DFT results

trigonal O3ScY (No. 156)
functional: DFT-PBE
computed smallest direct gap: 4.090 eV

monoclinic LiO8P2V2 (No. 4)
functional: DFT (r2SCAN)
largest spin moment on one atom: 2.500 μB

rhombohedral LaNaSeTe (No. 160)
functional: HSE06@PBE
computed band gap: 2.46 eV

monoclinic Cd4HgMg3Se8 (No. 6)
functional: revPBE+D3
hole mass (harmonic mean over directions): 0.334 m_e

hexagonal S4VW (No. 187), at 1 GPa
functional: PBE+D3(BJ)
net moment: 0.12 μB per atom

tetragonal HgS2Se2SiZn (No. 81), -1.5% biaxial strain in the (110) plane
functional: DFT-PBEsol
volume: 22.2 Å³ per atom

Ba2Ti2Fe2As4O (I4/mmm)
functional: DFT-PBEsol
remark: doubtful
density of states within about 0.4 eV of the Fermi level: 0.693 states/eV per atom

rhombohedral AgNi (No. 166), +3% biaxial strain in the (11-20) plane, other dimensions held
functional: SevenNet-l3i5 (machine-learned potential)
energy relative to the unstrained cell: 21.55 meV/atom
mean in-plane stress, positive in tension: 7.180 GPa

2H-CuO2Sc (No. 194), +1.2% biaxial strain in the (10-10) plane
functional: DFT (r2SCAN)
remark: without LO-TO splitting
top optical phonon: 720 cm⁻¹

orthorhombic KLaO6Zr2 (No. 25)
functional: MACE-MPA-0 (machine-learned potential)
lowest optical phonon at the zone centre (negative if imaginary): 48.96 cm⁻¹

scheelite-type INaO4
functional: DFT-PBE
remark: without LO-TO splitting
top optical phonon: 798 cm⁻¹
expt.: highest zone-centre phonon 847.3 cm⁻¹ (powder, 293 K, Raman)

Ge2Ga2Se5 (P-3m1)
functional: DFT (LDA)
remark: without LO-TO splitting
top optical phonon: 235 cm⁻¹

hexagonal C2NbTa (No. 187), -2.4% biaxial strain in the (0001) plane, other dimensions held
functional: DFT (LDA)
density of states within about 0.2 eV of the Fermi level: 0.718 states/eV per atom
mean Fermi velocity: 3.802 10⁵ m/s
energy relative to the unstrained cell: 30.29 meV/atom
mean in-plane stress, positive in tension: -19.05 GPa

tetragonal Ca2O6PbTi (No. 123)
functional: SevenNet-0 (machine-learned potential)
energy of formation: -2.26 eV per atom

AsCo2I, 2D form
functional: PW91
density of states within about 0.2 eV of the Fermi level: 0.954 states/eV per atom

tetragonal HfO4Zr (No. 119), +4.5% shear strain between [110] and [001]
functional: r2SCAN+D3(BJ)-ATM
static permittivity: 13.8
expt.: Hf0.5Zr0.5O2 (ferroelectric orthorhombic, Pca21): static permittivity 40 (film, 10 nm, C-V measurement)

orthorhombic Ge5Si3Sn2 (No. 44), +3% uniaxial strain along [010]
functional: SevenNet-0 (machine-learned potential)
volume: 24.8 Å³ per atom

C40 CrSi2, -2.25% biaxial strain in the (0001) plane, other dimensions held
functional: SevenNet-0 (machine-learned potential)
lowest optical phonon at the zone centre (negative if imaginary): 118.1 cm⁻¹

rhombohedral AlBO3 (No. 167), on the lattice of ScBO3
functional: DFT-PBEsol
lowest optical phonon at the zone centre (negative if imaginary): -81.94 cm⁻¹
mean electronic relative permittivity: 3.387
long-wavelength refractive index (mean over directions): 1.840
birefringence (extraordinary less ordinary index): -0.103

rhombohedral Co3Ga3MnPb (No. 146)
functional: DFT-PBEsol
energy of formation: 0.00 eV per atom

Lu2Si2O7 (Fd-3m), -0.5% uniaxial strain along [110]
functional: DFT-PBEsol
energy relative to the unstrained cell: 0.337 meV/atom
uniaxial stress, positive in tension: -1.807 GPa

trigonal B2CuLiSi2 (No. 164)
functional: PET-OMat-S (machine-learned potential)
volume: 12.6 Å³ per atom

GaAl2Sb3 (P3m1), +1.6% biaxial strain in the (10-10) plane
functional: r2SCAN+D3(BJ)-ATM+SOC
volume: 29.5 Å³ per atom

In2GaN3 (P3m1)
functional: DFT-PBEsol
elastic constant C44: 53.37 GPa
Poisson's ratio (Hill average): 0.313
Vickers hardness (empirical estimate): 9.470 GPa
longitudinal speed of sound in a polycrystal: 5.863 km/s
transverse speed of sound in a polycrystal: 3.059 km/s
elastic Debye temperature: 421.8 K

CuAu-type CuInS2
functional: DFT-PBEsol
lattice constant a: 3.906 Å
lattice constant c: 5.452 Å
density: 4.842 g/cm³
mean distance to the nearest neighbour: 2.336 Å
shortest distance from Cu to its first shell of neighbours: 2.287 Å
longest distance from Cu to its first shell of neighbours: 2.287 Å
expt.: a = 3.932, c = 5.498 Å (single crystal, single-crystal X-ray diffraction); CuInS2 (chalcopyrite, I-42d): density 4.75 g/cm³

rhombohedral GaLaO3 (No. 167), +1.5% uniaxial strain along [0001], other dimensions held
functional: DFT (LDA)
remark: doubtful
hole mass (harmonic mean over directions): 1.591 m_e

monoclinic CoGeNi3Si3 (No. 6)
functional: DFT (r2SCAN)
density of states within about 0.2 eV of the Fermi level: 0.268 states/eV per atom

rhombohedral AsB2N (No. 160)
functional: DFT-PBE
volume: 9.9 Å³ per atom

monoclinic HgMg7S6Se2 (No. 8)
functional: DFT-PBE
mean electron mass: 0.25 electron masses

hexagonal Mo3S8W (No. 187), +1.5% uniaxial strain along [11-20]
functional: PET-OMAD-S+D3(BJ) (machine-learned potential)
energy relative to the unstrained cell: 2.547 meV/atom
uniaxial stress, positive in tension: 3.299 GPa

InScN2 (P3m1)
functional: DFT-PBE
mean electron mass: 0.21 electron masses

orthorhombic Se5V2 (No. 55)
functional: PET-OMat-S (machine-learned potential)
energy of formation: -0.29 eV per atom